| formula | symmetry | case | experiment | method | remark | result |
|---|---|---|---|---|---|---|
| InGa4P4Sb | Imm2 | -2% biaxial strain in the (001) plane | - | GFN1-xTB (tight binding) | - | energy relative to the unstrained structure 6.047 meV/atom; average in-plane stress (σxx + σyy)/2 (tensile > 0) -2.075 GPa |
| trigonal MgZn5S6 | P3m1 | - | - | DFT-PBEsol | - | harmonic mean of the directional hole effective masses 0.478 m₀ |
| hexagonal TiCr2AlC2 (chromium titanium aluminum carbide) | P6_3/mmc | +2% uniaxial strain along [0001] | - | DFT (r2SCAN) | - | D(E) averaged from about 0.4 eV below to about 0.4 eV above EF 0.508 states/eV per atom; spin polarization P close to the Fermi level 29.03 %; largest local spin magnetic moment μ_spin 1.525 μ_B |
| tetragonal Pb3Zn2S5 | I4/mmm | - | - | DFT (r2SCAN) | - | computed Eg 1.0 eV |
| trigonal Sn2WMoS8 | P3m1 | -0.5% uniaxial strain along [1-100] | - | r²SCAN0 | doubtful: the step to a band edge, which was taken from another method's bands, may not hold here | computed smallest direct gap 2.308 eV |
| tetragonal Na2MnSiSe4 | P-4 | - | - | DFT (r2SCAN) | doubtful: it relaxed to a cell whose proportions differ from the given one's by over 8% | heat of formation -1.0 eV per atom |
| trigonal Eu2H3Cl | P-3m1 | +0.8% biaxial strain in the (0001) plane | - | HISS | - | total magnetic moment per atom 2.3 μB/atom |
| Rh8Cu | I4/mmm | +4.5% shear strain between [001] and [100] | - | GAM | - | D(E) averaged from about 0.2 eV below to about 0.2 eV above EF 1.861 states/eV per atom |
| SiSn | F-43m | - | - | PET-OMat-S (machine-learned potential) | - | atomic volume 28 A^3/atom |
| rock-salt cesium fluoride | - | - | - | SCAN | - | harmonic mean of the directional hole effective masses 1.962 m₀ |
| monoclinic Al3BAs4 | Cm | on the lattice of Ga3BAs4 | - | SevenNet-l3i5+D3(BJ) (machine-learned potential) | - | bulk modulus K 70 GPa |
| CoRh4Ni2Cu | P4mm | - | - | DFT (r2SCAN) | doubtful | softest optical mode frequency at q = 0 (negative if unstable) 73.05 cm^-1 |
| tetragonal SrLaCu2Ge12 | I4/mmm | - | - | DFT-PBEsol | - | atomic volume 20 A^3/atom |
| tetragonal NpCuSbO | P4/nmm | - | - | DFT (LDA) | - | D(E) averaged from about 0.2 eV below to about 0.2 eV above EF 1.490 states/eV per atom; spin polarization P close to the Fermi level 88.26 %; largest local spin magnetic moment μ_spin 3.369 μ_B |
| tetragonal Nb9AsO25 | P4/n | +1.5% uniaxial strain along [110] | - | HSEsol | - | computed Eg 3.7 eV |
| rhombohedral CaHfCl6 | R-3 | - | - | hybrid DFT (HSE06) | - | C33 34.01 GPa; C44 17.07 GPa; ν (Hill average) 0.169; polycrystalline longitudinal sound velocity 2.972 km s⁻¹; vt (polycrystal) 1.876 km s⁻¹; elastic Debye temperature θD 202.5 K |
| HfZrVSe6 | P312 | - | - | rev-vdW-DF2 | - | D(E) averaged from about 0.2 eV below to about 0.2 eV above EF 0.517 states/eV per atom; spin polarization P close to the Fermi level 81.28 %; largest local spin magnetic moment μ_spin 1.268 μ_B |
| tetragonal NbRuIr2 | P4/mmm | - | - | r²SCAN+SOC | - | D(E) averaged from about 0.2 eV below to about 0.2 eV above EF 0.641 states/eV per atom |
| stishovite (silica) | - | - | optical gap 8.75 eV (single crystal, 290 K, optical absorption threshold) | DFT (LDA) | - | computed smallest direct gap 5.689 eV |
| hexagonal TiO2 (titanium dioxide) | P6_3/mmc | - | TiO2 (rutile, P42/mnm): formation enthalpy -944.75 kJ/mol (298 K) | DFT-PBEsol | - | heat of formation -3.0 eV per atom |
| orthorhombic Sr2Cu2SnGe3 | Amm2 | - | - | HISS | - | D(E) averaged from about 0.2 eV below to about 0.2 eV above EF 0.271 states/eV per atom |
| hexagonal BiTe (bismuth monotelluride) | P6_3/mmc | - | - | WC | doubtful: it includes the strain energy of another functional's geometry | E − E_rocksalt 219.3 meV/atom |
| rhombohedral Hf2Mn3Fe | R-3m | - | - | GAM | - | total magnetic moment per atom 0.8 μB/atom |
| VIr4Fe3 | I4/mmm | - | - | DFT-PBEsol | not the ground state; doubtful: it relaxed to a cell whose proportions differ from the given one's by over 8% | D(E) averaged from about 0.2 eV below to about 0.2 eV above EF 1.019 states/eV per atom; spin polarization P close to the Fermi level -0.37 %; VRH shear modulus G 167.7 GPa; E_Hill 414.7 GPa; C11 405.3 GPa; C12 171.6 GPa |